DFT results

antimony [P4/mmm, No. 123]; PBEsol; density: 7.055 g/cm³; mean nearest-neighbour distance: 3.046 angstrom; lattice parameter along the a axis: 3.067 angstrom; c: 3.046 angstrom; average distance from the Sb site to its 6 nearest neighbors: 3.060 angstrom; vs measured: Sb (antimony, A7 (arsenic type), R-3m): density = 6.7 g/cm³
cesium rubidium barium chloride (CsRbBa2Cl6) [P4/mmm, No. 123]; PBEsol; density: 2.817 g/cm³; mean nearest-neighbour distance: 3.206 angstrom; lattice parameter along the a axis: 5.925 angstrom; c: 11.85 angstrom; average distance from the Ba site to its 6 nearest neighbors: 2.963 angstrom
TiSnS3Se [P3m1, No. 156]; rev-vdW-DF2; density: 4.493 g/cm³; mean nearest-neighbour distance: 2.564 angstrom; lattice parameter along the a axis: 3.526 angstrom; c: 23.46 angstrom; average distance from the Sn site to its 6 nearest neighbors: 2.641 angstrom
tungsten rhenium oxide (W2ReO9) [P4/mmm, No. 123]; PBEsol; density: 7.069 g/cm³; mean nearest-neighbour distance: 1.889 angstrom; lattice parameter along the a axis: 3.793 angstrom; c: 11.39 angstrom; average distance from the Re site to its 6 nearest neighbors: 1.887 angstrom
indium gallium nitride (In3GaN4) [P63mc, No. 186]; PBE; density: 6.582 g/cm³; mean nearest-neighbour distance: 2.047 angstrom; lattice parameter along the a axis: 6.966 angstrom; c: 5.645 angstrom; min. NN distance for Ga: 1.967 angstrom
scandium gallium nitride (Sc5GaN6) [C2/m, No. 12]; PBEsol; density: 4.811 g/cm³; mean nearest-neighbour distance: 2.195 angstrom; lattice parameter along the a axis: 16.19 angstrom; b-axis lattice constant: 3.133 angstrom; c: 5.446 angstrom; β angle of the conventional unit cell: 108.9 °
tin monosulfide [P63/mmc, No. 194]; r2SCAN+rVV10; density: 5.124 g/cm³; mean nearest-neighbour distance: 2.913 angstrom; lattice parameter along the a axis: 3.929 angstrom; c: 7.310 angstrom; min. NN distance for Sn: 2.913 angstrom; vs measured: SnS (Pnma): density = 5.27 g/cm³
rock-salt InP [Fm-3m]; PBEsol; density: 5.958 g/cm³; mean nearest-neighbour distance: 2.729 angstrom; lattice parameter along the a axis: 5.457 angstrom; average distance from the P site to its 8 nearest neighbors: 3.011 angstrom; vs measured: InP (F-43m): density = 4.79 g/cm³ (theoretical density)
Li4CoF7 [F-43m], +0.75% biaxial strain in the (001) plane; PBE; density: 2.482 g/cm³
LaPt [Cmcm]; PBEsol; density: 11.41 g/cm³; mean nearest-neighbour distance: 3.004 angstrom; lattice parameter along the a axis: 3.940 angstrom; b-axis lattice constant: 10.97 angstrom; c: 4.497 angstrom; average distance from the La site to its 7 nearest neighbors: 3.066 angstrom; vs measured: a = 3.974, b = 11.037, c = 4.558 Å (on the paper's own axes)
tantalum niobium silicide (TaNbSi2) [Immm, No. 71]; PBEsol; density: 8.897 g/cm³; mean nearest-neighbour distance: 2.581 angstrom; lattice parameter along the a axis: 3.537 angstrom; b-axis lattice constant: 4.632 angstrom; c: 7.521 angstrom; average distance from the Ta site to its 12 nearest neighbors: 2.826 angstrom
V-Nb-Mo compound VNbMo2 [P2/m, No. 10]; PBEsol; density: 9.152 g/cm³; mean nearest-neighbour distance: 2.669 angstrom; lattice parameter along the a axis: 2.740 angstrom; b-axis lattice constant: 4.361 angstrom; c: 5.172 angstrom; β angle of the conventional unit cell: 99.62 °
Al3PAsSb [Imm2]; PBEsol; density: 3.557 g/cm³; mean nearest-neighbour distance: 2.468 angstrom; lattice parameter along the a axis: 4.084 angstrom; b-axis lattice constant: 4.086 angstrom; c: 17.27 angstrom; average distance from the Al site to its 4 nearest neighbors: 2.501 angstrom
In4SnSiO10 [Amm2, No. 38]; PBEsol; density: 6.020 g/cm³; mean nearest-neighbour distance: 1.971 angstrom; lattice parameter along the a axis: 10.13 angstrom; b-axis lattice constant: 3.970 angstrom; c: 10.50 angstrom; mean distance between the In site and its first-shell neighbors: 2.151 angstrom
strontium scandium niobium oxide (Sr2ScNbO6) [Pmm2, No. 25]; PBEsol; density: 5.146 g/cm³; mean nearest-neighbour distance: 2.093 angstrom; lattice parameter along the a axis: 4.020 angstrom; b-axis lattice constant: 8.070 angstrom; c: 4.069 angstrom; average distance from the Sc site to its 5 nearest neighbors: 2.042 angstrom
Cd2SnGeO6 [R3]; PBE; density: 6.718 g/cm³; mean nearest-neighbour distance: 2.018 angstrom; lattice parameter along the a axis: 5.379 angstrom; c: 15.16 angstrom
Au-In-Sn compound Au6InSn [P4/mmm, No. 123]; PBE; density: 15.14 g/cm³; mean nearest-neighbour distance: 3.000 angstrom; lattice parameter along the a axis: 4.264 angstrom; c: 8.541 angstrom; average distance from the Au site to its 12 nearest neighbors: 3.016 angstrom
tungsten hafnium selenide (WHfSe4) [P-6m2, No. 187]; PBE+D3(BJ); density: 8.574 g/cm³; mean nearest-neighbour distance: 2.606 angstrom; lattice parameter along the a axis: 3.452 angstrom; c: 12.73 angstrom; average distance from the Hf site to its 6 nearest neighbors: 2.642 angstrom
Zn4Sb2S [P4/mmm]; PBE; density: 5.479 g/cm³; mean nearest-neighbour distance: 2.703 angstrom; lattice parameter along the a axis: 5.495 angstrom; c: 5.392 angstrom; average distance from the Sb site to its 6 nearest neighbors: 2.730 angstrom
cobalt arsenide [P63/mmc, No. 194]; PBE; density: 8.067 g/cm³; mean nearest-neighbour distance: 2.408 angstrom; lattice parameter along the a axis: 3.559 angstrom; c: 5.024 angstrom; average distance from the Co site to its 8 nearest neighbors: 2.434 angstrom; vs measured: CoAs (Pnma): density = 8.22 g/cm³ (300 K)
La-Au-In compound LaAuIn [P-62m, No. 189]; PBE; density: 9.652 g/cm³; mean nearest-neighbour distance: 3.036 angstrom; lattice parameter along the a axis: 7.897 angstrom; c: 4.307 angstrom; average distance from the La site to its 11 nearest neighbors: 3.386 angstrom; vs measured: a = 7.727, c = 4.315 Å (Fe2P type, X-ray powder diffraction)
CuPt-ordered Ga2PAs [R3m, No. 160]; PBE; density: 4.579 g/cm³; mean nearest-neighbour distance: 2.411 angstrom; lattice parameter along the a axis: 3.976 angstrom; c: 19.49 angstrom; average distance from the Ga site to its 4 nearest neighbors: 2.436 angstrom
SrCaSnZrO6 [F-43m]; r2SCAN; density: 5.272 g/cm³; mean nearest-neighbour distance: 2.204 angstrom; lattice parameter along the a axis: 8.175 angstrom; average distance from the Sn site to its 6 nearest neighbors: 2.029 angstrom
ruthenium nitride [P-62m, No. 189]; PBEsol; density: 9.132 g/cm³; mean nearest-neighbour distance: 1.971 angstrom; lattice parameter along the a axis: 5.192 angstrom; c: 2.689 angstrom; mean distance between the Ru site and its first-shell neighbors: 2.085 angstrom